Task: estimate the HSE06 hybrid DFT result for PbSiTeO₆ (space group P312).
Answer: computed least direct gap 4.23 eV, density 6.47 g/cm³ and energy above competing phases 21 meV/atom

Q: What does r2SCANh give for Li3SbO4 (space group P2/c)?
A: The computed least direct gap is 5.19 eV, the computed band gap with spin-orbit coupling is 5.12 eV, the density is 4.60 g/cm³ and the energy above competing phases is -41 meV/atom.

Q: What does HSE06 hybrid DFT give for PbZn₂SiN₄ (space group Pmn2₁)?
A: The computed least direct gap is 1.51 eV and the computed band gap with spin-orbit coupling is 1.52 eV.

Q: What does HSE06 hybrid DFT give for Cs2HgSe2 (space group I4/mmm)?
A: The computed least direct gap is 2.70 eV, the computed band gap with spin-orbit coupling is 2.55 eV, the density is 4.24 g/cm³ and the energy above competing phases is -74 meV/atom.
Measurements on Cs2HgSe2 (Pbam) find an optical gap of 3.0 eV (at an unstated temperature, by diffuse reflectance, on a powder) and an optical gap of 2.9 eV (powder, diffuse reflectance onset).